Calculated properties

NbHfPb$_{2}$O$_{6}$ [Fm$\bar{3}$m] was studied in PBEsol, where its formation energy equals -2.3 eV/atom.
ZnMg$_{5}$O$_{6}$ [C2/m] (+2.4% (001) biaxial strain) was studied in PBE+D3, where its electron effective mass equals 0.31 m_e.
LiSrGaP2 [I-4m2] (+2% uniaxial strain along [110], other dimensions held) was studied in PBEsol, where its lowest optical phonon at the zone centre (negative if imaginary) equals 69.98 cm⁻¹.
cubic PbHfO3 [Pm-3m] was studied in PBEsol, where its calculated band gap equals 2.4 eV. Experiment gives PbHfO3 (perovskite, Pbam) a band gap of 3.4 eV (optical measurement).
Within PBEsol, 21R-zinc sulfide (initial space group R3m, form 1) is found to have a volume of 19 Å³/atom. As measured, ZnS (10-layer polytype, P63mc) has a volume of 19.76 Å³/atom (diffraction).
Within WC, GaCuSrP$_{2}$ [I$\bar{4}$m2] (remark: doubtful) is found to have a density of states within about 0.2 eV of the Fermi level of 0.064 states/eV per atom.
A freestanding sheet of SnMgS$_{2}$ (+4% uniaxial strain along the shortest lattice vector) was studied in r2SCAN (remark: doubtful), where its ionization potential equals 6.3 eV.
Mg$_{3}$HgS$_{2}$Se$_{2}$ [Cmm2] was studied in AM05, where its shear modulus (Hill average) equals 14.62 GPa, its Young's modulus (Hill average) equals 40.11 GPa, its Poisson's ratio (Hill average) equals 0.371, its longitudinal speed of sound in a polycrystal equals 4.199 km/s and its transverse speed of sound in a polycrystal equals 1.899 km/s.
CaMnO3 [I4/mcm] was studied in PBEsol+U, where its magnetic moment equals 0.0 μB/atom.
Within GW (G₀W₀@PBEsol), aluminum niobate [Cmmm] (+1% (001) biaxial strain) is found to have a calculated smallest direct gap of 2.943 eV.
Within LAK, InScO3 [P3m1] (remark: without LO-TO splitting) is found to have a highest zone-center phonon of 567 cm-1.
Within PBE, OsPBi [Pmn2$_{1}$] is found to have a shear modulus (Hill average) of 82.16 GPa, a Young's modulus (Hill average) of 203.7 GPa, a Poisson's ratio (Hill average) of 0.240, a longitudinal speed of sound in a polycrystal of 4.450 km/s, a transverse speed of sound in a polycrystal of 2.604 km/s and an elastic Debye temperature of 318.6 K.
anatase-type SnO2 [I41/amd] was studied in PBE+D3, where its mean electronic relative permittivity equals 4.316 and its long-wavelength refractive index (mean over directions) equals 2.078. Experiment gives SnO2 (P42/mnm) a refractive index of 2 (mean index). Experiment gives SnO2 (rutile, P42/mnm) an electronic permittivity of 3.92 (low temperature).
zinc sulfate [F$\bar{4}$3m] (at 3 GPa) was studied in vdW-DF-cx, where its volume equals 19 Å³/atom. In experiments on ZnSO4 (Pnma) at ambient pressure, the volume is 11.48 Å³/atom (diffraction).
Within PBEsol, Pt2Pd3RuSi3 [Pm] (-1.5% uniaxial strain along [100]) is found to have a calculated band gap of 0.0 eV.
Al$_{2}$TaTi [P4/mmm] was studied in PET-OMat-S (machine-learned potential), where its elastic constant C44 equals 113.5 GPa, its Poisson's ratio (Hill average) equals 0.273, its longitudinal speed of sound in a polycrystal equals 5.574 km/s, its transverse speed of sound in a polycrystal equals 3.114 km/s and its elastic Debye temperature equals 405.3 K.
Within PBEsol, Sn$_{2}$CoAu [P3m1] is found to have a formation energy of -0.2 eV/atom.
Within PBEsol+D3, AuAsSSe [R3m] (at 3 GPa) is found to have an electron effective mass of 0.20 m_e.
Pt$_{6}$SiGe$_{2}$ [P$\bar{6}$] was studied in PBEsol, where its volume equals 15 Å³/atom.
La2PbSnO6 [R-3] (+2% biaxial strain in the (0001) plane) was studied in HSE06, where its calculated smallest direct gap equals 3.836 eV.
Within LDA, Mo$_{2}$Ta$_{2}$Se$_{5}$Te$_{3}$ [P3m1] is found to have a magnetic moment of 0.0 μB/atom.
AlGaS$_{3}$ [Cc] (+0.75% (001) biaxial strain) was studied in PBE0@PBE, where its calculated smallest direct gap equals 4.076 eV.
SrCaZr2O6 [I-42m] (+1% uniaxial strain along [001]) was studied in SevenNet-l3i5 (machine-learned potential), where its volume equals 14 Å³/atom.
Within revTPSS, ZnSnSSe [P$\bar{6}$m2] (at 2 GPa) is found to have a calculated smallest direct gap of 0.833 eV.
Within HSE06, GeSb$_{2}$Se$_{4}$ [R3m] is found to have a calculated smallest direct gap of 0.349 eV.
Al$_{3}$InZn$_{2}$O$_{8}$ [Cm] (-3% (010) biaxial strain) was studied in PBE (remark: doubtful), where its hole mass (harmonic mean over directions) equals 1.884 m_e.
Within PW91, Ge$_{2}$N$_{2}$O [Cmc2$_{1}$] (+1% (001) biaxial strain) is found to have a hole mass (harmonic mean over directions) of 1.583 m_e.
Within PBEsol, Al$_{2}$InSb$_{3}$ [P3m1] (remark: without LO-TO splitting) is found to have a highest zone-center phonon of 317 cm-1.
Zn$_{2}$CdMgO$_{4}$ [Pmm2] (-1% (100) biaxial strain) was studied in LDA (remark: doubtful), where its mean electronic relative permittivity equals 5.162 and its long-wavelength refractive index (mean over directions) equals 2.272.
SnCu$_{6}$Sb [Pmm2] (under uniaxial strain of +1.5% in the [001] direction) was studied in r2SCAN, where its calculated band gap equals 0.0 eV.
cesium hexachlororhenate [Fm$\bar{3}$m] was studied in PET-OMat-S (machine-learned potential), where its formation energy equals -1.5 eV/atom.
Ga3Al2AsSb4 [Cm] (-3% biaxial strain in the (001) plane, other dimensions held) was studied in MACE-MPA-0+D3(BJ) (machine-learned potential), where its energy relative to the unstrained cell equals 22.34 meV/atom and its mean in-plane stress, positive in tension equals -4.664 GPa.